Simulation summary

crystal	space group	case	theory	calculated bandgap [eV]	experiment
LiCa2PSe	P4/mmm	-1.5% biaxial strain in the (001) plane	DFT-HSE06	2.07	-
Cd5HgTe8Zn2	P3m1, No. 156	-	DFT-HSE06	1.15	-
B4P3Sb	Amm2, No. 38	+1.5% uniaxial strain along [100]	DFT-HSE06	1.17	-
BaFBr	P4/nmm	on the lattice of SrFBr	WC	4.25	unstrained BaFBr (P4/nmm): band gap 8.3 eV (excitation spectrum threshold)